Calculated properties

Task: estimate the rev-vdW-DF2 result for YNbGa [P4/nmm].
Answer: electronic density of states near the Fermi level (within about 0.2 eV) 0.787 states/eV per atom

Task: estimate the DFT (PBEsol) result for Fe3Al2Sn [P-3m1].
Answer: electronic density of states near the Fermi level (within about 0.2 eV) 1.012 states/eV per atom, spin polarisation near the Fermi level -53.62 %, isotropic shear modulus μ (Hill approximation) 102.8 GPa, polycrystalline Young's modulus (Hill) 260.8 GPa, elastic modulus C11 340.3 GPa and elastic modulus C12 119.8 GPa

Q: What does WC give for B2 TiRu [Pm-3m] (-1.5% uniaxial deformation along [111])?
A: The electronic density of states near the Fermi level (within about 0.2 eV) is 0.255 states/eV per atom and the average Fermi velocity is 7.201 10⁵ m/s.

Q: What does r2SCAN meta-GGA give for La3AuIn2 [P4/mmm]?
A: The electronic density of states near the Fermi level (within about 0.2 eV) is 0.834 states/eV per atom, the orientationally averaged unscreened plasma frequency is 3.825 eV, the Drude ħω_p (ab-plane component) is 3.691 eV, the c-axis unscreened plasma energy is 4.080 eV, the direction-averaged ρλ is 16.91 10⁻¹⁶ Ω m² and the bulk resistivity × MFP, basal plane is 18.92 10⁻¹⁶ Ω m².

Q: What does OFR2 give for Ti3Pd3GeSi2 [P-62m]?
A: The electronic density of states near the Fermi level (within about 0.2 eV) is 0.530 states/eV per atom.

Task: estimate the DFT (PBEsol) result for CuSc2O [R3m] (biaxial ε∥ = +1.5%, (0001) plane).
Answer: electronic density of states near the Fermi level (within about 0.2 eV) 0.761 states/eV per atom, average Fermi velocity 2.349 10⁵ m/s, E_strain 3.630 meV per atom and average of the two in-plane principal stresses (tension taken as positive) 2.728 GPa

Q: What does AM05 give for PdSn2 [Pnnm]?
A: The electronic density of states near the Fermi level (within about 0.2 eV) is 0.425 states/eV per atom.

Task: estimate the PBEsol+SOC result for LaMn2AlGaSi [P4mm].
Answer: electronic density of states near the Fermi level (within about 0.2 eV) 0.697 states/eV per atom, highest spin moment of any atom 0.834 Bohr magnetons and maximum absolute site-resolved orbital moment m_orb 0.013 Bohr magnetons

Task: estimate the DFT (PBEsol) result for CdScAu2Si2 [P-6m2].
Answer: electronic density of states near the Fermi level (within about 0.2 eV) 0.314 states/eV per atom, isotropic shear modulus μ (Hill approximation) 52.24 GPa, polycrystalline Young's modulus (Hill) 136.4 GPa, elastic modulus C11 214.7 GPa, elastic modulus C12 104.2 GPa and elastic modulus C13 75.25 GPa

Task: estimate the r2SCAN meta-GGA result for W2AlC [P6_3/mmc].
Answer: electronic density of states near the Fermi level (within about 0.2 eV) 0.602 states/eV per atom

Task: estimate the HSE06 hybrid DFT result for Ta3Cu2 [I4/mmm] (at 4 GPa).
Answer: electronic density of states near the Fermi level (within about 0.2 eV) 0.438 states/eV per atom

Q: What does LAK give for Pb4CGe3 [P-4m2] (+3% biaxial strain in (001), no Poisson relaxation)?
A: The electronic density of states near the Fermi level (within about 0.2 eV) is 0.248 states/eV per atom.

Task: estimate the TM result for Sr3CuAg2As3 [R32] (at 6 GPa).
Answer: electronic density of states near the Fermi level (within about 0.2 eV) 0.197 states/eV per atom

Q: What does DFT (PBEsol) give for La2ScSi2 [Immm]?
A: The electronic density of states near the Fermi level (within about 0.2 eV) is 0.986 states/eV per atom, the isotropic shear modulus μ (Hill approximation) is 40.28 GPa, the polycrystalline Young's modulus (Hill) is 101.1 GPa, the orientationally averaged unscreened plasma frequency is 2.663 eV, the direction-averaged ρλ is 21.17 10⁻¹⁶ Ω m² and the Poisson's ratio (Hill) is 0.255.

Task: estimate the DFT-LDA result for Zr3MoCu2 [P4/mmm].
Answer: electronic density of states near the Fermi level (within about 0.2 eV) 1.112 states/eV per atom

Task: estimate the HSE06 hybrid DFT result for W2IrPt [Pmmm].
Answer: electronic density of states near the Fermi level (within about 0.2 eV) 0.416 states/eV per atom and average Fermi velocity 6.189 10⁵ m/s

Task: estimate the DFT (PBEsol) result for VRuPtPd [Pmmm].
Answer: electronic density of states near the Fermi level (within about 0.2 eV) 0.979 states/eV per atom, average Fermi velocity 3.019 10⁵ m/s, isotropic shear modulus μ (Hill approximation) 143.5 GPa, polycrystalline Young's modulus (Hill) 366.7 GPa, Poisson's ratio (Hill) 0.278 and isotropic aggregate VP 5.848 km/s

Q: What does mBEEF give for PbGe4C [I-4m2] (at 3 GPa)?
A: The electronic density of states near the Fermi level (within about 0.2 eV) is 0.245 states/eV per atom.

Task: estimate the DFT-LDA result for Cu6MgAl [P-6m2] (on the lattice of Cu6ZnAl).
Answer: electronic density of states near the Fermi level (within about 0.2 eV) 0.322 states/eV per atom

Task: estimate the BEEF-vdW result for TiNi4Ga [Cmmm] (fixed ScNi4Ga cell).
Answer: electronic density of states near the Fermi level (within about 0.2 eV) 0.954 states/eV per atom

Task: estimate the DFT (PBEsol) result for Nb3Rh2Pt [P4/mmm].
Answer: electronic density of states near the Fermi level (within about 0.2 eV) 0.832 states/eV per atom, isotropic shear modulus μ (Hill approximation) 96.99 GPa, polycrystalline Young's modulus (Hill) 257.4 GPa, elastic modulus C11 419.4 GPa, elastic modulus C12 132.6 GPa and elastic modulus C13 178.6 GPa

Task: estimate the r2SCAN meta-GGA result for ThCr2Si2-type LaCo2P2 (at 6 GPa).
Answer: electronic density of states near the Fermi level (within about 0.2 eV) 0.565 states/eV per atom, spin polarisation near the Fermi level 23.28 % and highest spin moment of any atom 0.681 Bohr magnetons
In experiments on LaCo2P2 (tetragonal, I4/mmm) at ambient pressure, the ordered moment is 0.4 μB (for Co).

Q: What does r2SCAN+SOC give for TiInSeS [R3m]?
A: The electronic density of states near the Fermi level (within about 0.2 eV) is 0.534 states/eV per atom and the average Fermi velocity is 4.197 10⁵ m/s.

Q: What does DFT (PBEsol) give for Ag6InSn [P-6m2]?
A: The electronic density of states near the Fermi level (within about 0.2 eV) is 0.296 states/eV per atom, the isotropic shear modulus μ (Hill approximation) is 31.68 GPa, the polycrystalline Young's modulus (Hill) is 86.17 GPa, the elastic modulus C11 is 137.8 GPa, the elastic modulus C12 is 86.81 GPa and the elastic modulus C13 is 77.55 GPa.

Q: What does r2SCAN meta-GGA give for Ti6PdPt [Pm-3] (biaxial ε∥ = +0.75%, (110) plane)?
A: The electronic density of states near the Fermi level (within about 0.2 eV) is 1.220 states/eV per atom, the E_strain is 1.061 meV per atom and the average of the two in-plane principal stresses (tension taken as positive) is 1.425 GPa.

Q: What does r2SCAN+rVV10 give for Ni5ZnSe [P4/mmm] (remark: doubtful: the average over energy may be far from the value at the Fermi level itself, and can even change the other way)?
A: The electronic density of states near the Fermi level (within about 0.2 eV) is 0.443 states/eV per atom.

Task: estimate the HSEsol+SOC result for NbRh2Zn [Fm-3m].
Answer: electronic density of states near the Fermi level (within about 0.2 eV) 0.550 states/eV per atom and average Fermi velocity 3.635 10⁵ m/s

Q: What does TM give for TaTi2Ru [P4/mmm] (fixed ZrTi2Ru cell)?
A: The electronic density of states near the Fermi level (within about 0.2 eV) is 0.938 states/eV per atom and the average Fermi velocity is 3.403 10⁵ m/s.

Task: estimate the r2SCAN+D3(BJ) result for TiPtSTe3 [Pm].
Answer: electronic density of states near the Fermi level (within about 0.2 eV) 0.145 states/eV per atom

Q: What does vdW-DF3-opt1 give for MgSn2HgTe4 [P2/m]?
A: The electronic density of states near the Fermi level (within about 0.2 eV) is 0.302 states/eV per atom.

Q: What does r2SCAN meta-GGA give for Fe2Cu3 [I4/mmm]?
A: The electronic density of states near the Fermi level (within about 0.2 eV) is 0.535 states/eV per atom, the spin polarisation near the Fermi level is -53.16 % and the highest spin moment of any atom is 2.967 Bohr magnetons.

Q: What does HSE06 hybrid DFT give for LaCo2SnSi [I4mm]?
A: The electronic density of states near the Fermi level (within about 0.2 eV) is 0.280 states/eV per atom.